Simulation summary

Q: What does DFT-HSE06 give for SbGaAs2 in #160?
A: The theoretical band gap is 0.00 eV.

Q: What does DFT (LDA) give for MoSTe in R3m?
A: The theoretical band gap is 0.45 eV.

Task: estimate the MACE-MPA-0+D3(BJ) (machine-learned potential) result for CuPt-ordered InGaSb2.
Answer: Voigt–Reuss–Hill shear modulus 20.44 GPa, Young's modulus (Voigt–Reuss–Hill average) 53.73 GPa, energy difference ΔE with respect to the P3m1 phase 4.34 meV per atom, polycrystalline Poisson's ratio ν (Hill average) 0.314, empirically predicted hardness HV 3.086 GPa and vL (polycrystal) 3.670 km/s

Task: estimate the HSE06@PBE result for Ga2AlN3 in #156 (pressurized to 6 GPa).
Answer: theoretical min. direct gap 3.922 eV
Experiment gives Ga2AlN3 (alloy, P63mc) a band gap of 4.09 eV (film, photoluminescence peak).

Task: estimate the PBE+D3(BJ) result for Ga3AlO6 in Cm (+1.6% biaxial strain in the (001) plane).
Answer: CBM effective mass 0.27 m_0

Q: What does Stillinger-Weber (force field) give for Zn2SSe in #156 (-0.5% [0001] uniaxial strain)?
A: The elastic strain energy is 0.145 meV per atom and the stress along the uniaxial loading direction (positive for tension) is -0.452 GPa.

Task: estimate the DFT-HSE06 result for GaAl3As4 in Pm.
Answer: theoretical band gap 1.97 eV
When Ga0.25Al0.75As (alloy, F-43m) is measured, the band gap is 2.0 eV (300 K, indirect, Schottky barrier photoresponse).

Task: estimate the r²SCAN+D4 result for NaSb in #194 (wurtzite starting geometry) (remark: doubtful).
Answer: mean magnitude of the group velocity on the Fermi surface 3.468 10⁵ m/s

Task: estimate the DFT-PBEsol result for tetragonal perovskite lead titanate (-1% biaxial strain parallel to (001)).
Answer: length of lattice vector a 3.837 Å, c 4.338 Å, density ρ 7.882 g cm⁻³, mean nearest-neighbour distance 1.988 Å, shortest center-to-vertex distance in the Pb coordination polyhedron 2.491 Å and longest Pb bond length in the first coordination shell 2.774 Å
In the lab, unstrained PbTiO3 (macedonite, tetragonal, P4mm) shows a density of 7.82 g/cm³ (natural mineral). In the lab, unstrained PbTiO3 (tetragonal perovskite type, P4mm) shows a = 3.896, c = 4.136 Å.

Q: What does MACE-MPA-0 (machine-learned potential) give for PbGe3 in #8 (remark: without LO-TO splitting)?
A: The highest-frequency Γ mode without LO–TO splitting is 252 1/cm.

Q: What does DFT-PBE give for Bi4SeS5 in P21/m?
A: The theoretical band gap is 1.30 eV.

Task: estimate the DFT-r2SCAN result for Mn3RhN in #221 (remark: doubtful).
Answer: average volume per atom 10.3 A^3/atom

Q: What does MEAM (force field) give for hexagonal close-packed yttrium?
A: The average volume per atom is 33.2 A^3/atom.
When it is measured, the volume is 33.79 Å³/atom (diffraction).

Q: What does HSE06@PBE give for MgCd2ZnTe4 in Cm (+1% uniaxial strain along [001], other dimensions held)?
A: The theoretical band gap is 1.69 eV.

Q: What does DFT-PBE give for PrHg2 in #191 (+3.6% shear deformation between [1-100] and [0001]) (remark: not the ground state)?
A: The mean density of states in a window of roughly ±0.2 eV centred on EF is 1.913 states/eV per atom, the mean magnitude of the group velocity on the Fermi surface is 1.574 10⁵ m/s, the spin polarisation of the electronic states near the Fermi level is 78.82 %, the highest spin magnetic moment among all atomic sites is 2.255 μB, the elastic strain energy is 1.612 meV per atom and the tangential stress is 0.584 GPa.

Task: estimate the DFT (LDA) result for a sheet of CuNiO4.
Answer: magnetic moment per atom 0.00 Bohr magnetons per atom